- Cu$_{6}$Cl$_{5}$I (space group No. 65): PBEsol volume 17.0 Å3/atom
- K3P (space group P63/mmc): PET-OMAD-S+D3(BJ) (machine-learned potential) volume 31.5 Å3/atom
- cubic BAs (space group F-43m), -0.5% biaxial strain in the (001) plane: SevenNet-l3i5 (machine-learned potential) volume 13.9 Å3/atom [expt.: unstrained BAs (F-43m): volume = 13.63 Å³/atom (diffraction)]
- MgLa$_{2}$TiO$_{6}$ (space group No. 14), (001)-plane biaxial strain: +1.5%: PET-MAD-S 1.6 (machine-learned potential) volume 12.4 Å3/atom [expt.: unstrained MgLa2TiO6 (P21/c): volume = 12.10 Å³/atom (diffraction)]
- LaTaTe (space group P4/nmm), at 4 GPa: MACE-MPA-0 (machine-learned potential) volume 27.9 Å3/atom
- CaCo3VO8 (space group R-3m): PBE+U volume 11.8 Å3/atom
- LiVOF$_{2}$ (space group No. 15): PBE+U volume 11.4 Å3/atom
- In$_{2}$Ga$_{2}$NAs$_{3}$ (space group No. 6), (100)-plane biaxial strain: +0.5%: PET-MAD-S 1.6 (machine-learned potential) volume 22.2 Å3/atom
- SrMgF$_{4}$ (space group No. 166): PBE volume 13.7 Å3/atom [expt.: SrMgF4 (P21): volume = 13.31 Å³/atom (298 K, diffraction)]
- NaCrP$_{2}$S$_{7}$ (space group No. 5), (001)-plane biaxial strain: +1.2%: PBE volume 25.3 Å3/atom
- CoNi$_{2}$Cu$_{2}$ (space group No. 160), (0001)-plane biaxial strain: +0.75%: r2SCAN volume 11.0 Å3/atom
- Ru$_{2}$Br$_{3}$I$_{3}$ (space group No. 38), (100)-plane biaxial strain: +2.4%: PBE+D3(BJ) volume 29.8 Å3/atom
- SnSi$_{7}$ (space group No. 8): PBEsol volume 21.6 Å3/atom
- Na$_{3}$LiV$_{8}$O$_{16}$ (space group No. 6): PBE+U volume 10.6 Å3/atom
- In$_{2}$Ga (space group No. 189): rev-vdW-DF2 volume 24.9 Å3/atom
- SiSn (space group R3m): LDA volume 26.2 Å3/atom
- orthorhombic PtSi, +0.8% uniaxial deformation along [001]: PBE volume 15.4 Å3/atom [expt.: unstrained PtSi (Pnma): volume = 14.95 Å³/atom (diffraction)]
- WMoAl10 (space group P312), +1% biaxial strain in the (10-10) plane: SevenNet-l3i5 (machine-learned potential) volume 15.6 Å3/atom
- K$_{2}$CdF$_{2}$Br$_{2}$ (space group No. 123): LDA volume 24.2 Å3/atom
- PdNi$_{3}$ (space group No. 12), +0.8% uniaxial deformation along [001]: MACE-MPA-0 (machine-learned potential) volume 12.1 Å3/atom
- Ti8C5 (space group R-3m): GFN1-xTB (tight binding) volume 11.8 Å3/atom
- GeC5 (space group P3m1), -1.2% biaxial strain in the (0001) plane: GFN1-xTB (tight binding) volume 7.4 Å3/atom
- MgCu4S4Se (space group R3m): PET-OMat-S (machine-learned potential) volume 19.3 Å3/atom
- HgBr (space group No. 139): rev-vdW-DF2 volume 30.6 Å3/atom [expt.: volume = 30.00 Å³/atom (diffraction)]